Simulation summary

Ru2RhNiAl4 (Pmm2), -3% uniaxial strain along [100], other dimensions held by DFT (r2SCAN) → electron-phonon coupling strength λ 0.096, electron mean free path (EMFP) at 300 K 39.16 nm
NaLiZnPbSe4 (Pc, No. 7) by DFT-PBEsol (remark: without LO-TO splitting) → highest Γ-point phonon frequency 331 cm^-1
Nb7Au (P4/mmm), at 8 GPa by hybrid DFT (HSE06) → wavenumber of the lowest-lying optical phonon at the Brillouin zone centre (negative if imaginary) 104.7 cm^-1
PbRuTeO6 (P312), at 2.5 GPa by vdW-DF2 → max. atomic spin moment ms 1.426 μ_B
Ti2WRh3 (P4/mmm, No. 123) by DFT (LDA) (remark: doubtful: it includes the strain energy of another functional's geometry) → formation energy per atom -0.52 eV per atom
Ir2CuZn (P4mm, No. 99) by hybrid DFT (HSE06) → average volume per atom 13.6 Å³ per atom
Cs3Rb3Cl2Br4 (C2, No. 5) by optB88-vdW → average volume per atom 42.3 Å³ per atom
scandium sesquiselenide (C2/c, No. 15) by DFT (r2SCAN) → average volume per atom 24.3 Å³ per atom
W2SiGe3 (Amm2, No. 38) by PET-MAD-S 1.6 (machine-learned potential) → isotropic shear modulus μ (Hill approximation) 145.2 GPa, VRH-averaged elastic modulus E 344.3 GPa, Poisson's ratio (Voigt–Reuss–Hill average) 0.185, vL (polycrystal) 5.686 km/s, S-wave velocity of the polycrystalline material 3.533 km/s, ΘD (elastic) 474.4 K
Sc3Ga2N5 (C2/m, No. 12) by DFT-PBEsol (remark: without LO-TO splitting) → highest Γ-point phonon frequency 632 cm^-1
RbScSe2 (P-3m1, No. 164) by DFT-PBEsol → orientationally averaged effective hole mass (harmonic average) 0.361 m0, isotropic shear modulus μ (Hill approximation) 24.94 GPa, VRH-averaged elastic modulus E 62.63 GPa, single-crystal elastic constant C11 76.12 GPa, single-crystal elastic constant C12 25.91 GPa
Hf2SnS4Se2 (P-3m1, No. 164) by vdW-DF-cx (remark: doubtful: the gap is so narrow that the bands may be inverted) → electron effective mass 0.48 m0
SnGe6C (R3m, No. 160) by hybrid DFT (HSE06) → calculated energy band gap 0.00 eV
Cd4ZnSeTe4 (R3m, No. 160) by DFT (LDA) → calculated lowest direct band-gap energy E_dir 0.177 eV
AgCuHgGeSe4 (I-4, No. 82), +1% biaxial strain in the (100) plane by DFT (LDA) → average volume per atom 24.3 Å³ per atom
Na2HgSnCl6 (R3, No. 146) by DFT-PBEsol → calculated energy band gap 1.52 eV
MgV2S6 (C2/m), +1.5% biaxial strain in the (001) plane by DFT (r2SCAN) → wavenumber of the lowest-lying optical phonon at the Brillouin zone centre (negative if imaginary) 84.45 cm^-1
Ta4NbMoC3 (P3m1, No. 156) by HISS → calculated energy band gap 0.00 eV
BaCaZn (I4mm, No. 107) by DFT (r2SCAN) → lattice parameter along the a axis 3.916 Å, c 14.16 Å, theoretical density 3.713 g/cm3, average nearest-neighbour interatomic distance 3.283 Å
boron monoselenide (P-3m1, No. 164) by r²SCAN+rVV10 → average volume per atom 16.5 Å³ per atom
RbKNa2SeS (Imm2, No. 44) by rev-vdW-DF2 → average volume per atom 28.2 Å³ per atom
niobium diarsenide (C2/m, No. 12), +0.5% biaxial strain in the (001) plane by DFT-PBEsol → average volume per atom 17.8 Å³ per atom [measured: unstrained NbAs2 (C2/m): volume 18.01 Å³/atom (295 K, diffraction)]
Zr2Ga (P63/mmc, No. 194) by hybrid DFT (HSE06) → formation energy per atom -0.48 eV per atom [measured: Zr2Ga (I4/mcm): formation enthalpy -160 kJ/mol (give or take 0.022, by direct synthesis calorimetry)]
Rb2InBiBrCl5 (P1, No. 1) by PET-MAD-S 1.6 (machine-learned potential) → S-wave velocity of the polycrystalline material 1.232 km/s, ΘD (elastic) 125.1 K
HgMgZnS3 (Cm, No. 8) by hybrid DFT (HSE06) → formation energy per atom -0.91 eV per atom
BaSbAsO6 (P312, No. 149) by DFT (LDA) (remark: doubtful) → orientationally averaged effective hole mass (harmonic average) 2.832 m0
CuAgHgSnSe2Te2 (C2, No. 5) by DFT (LDA) → near-Fermi-level density of states (DOS, window half-width ≈ 0.4 eV) 0.192 states/eV per atom
Cu2NiPbO4 (P2/m, No. 10) by DFT-PBEsol (remark: not the ground state; without LO-TO splitting) → highest Γ-point phonon frequency 661 cm^-1
Mg7CdO8 (Cmmm), on the lattice of Mg7ZnO8 by hybrid DFT (HSE06) → calculated energy band gap 4.62 eV
Cd2SiGeP2Bi2 (C2, No. 5) by HISS → orientationally averaged effective hole mass (harmonic average) 0.084 m0
Mg2CdZnO4 (R3m, No. 160) by DFT (LDA) → orientationally averaged effective hole mass (harmonic average) 1.129 m0
γ-Nb4N3 (I4/mmm) by optB88-vdW → average volume per atom 12.2 Å³ per atom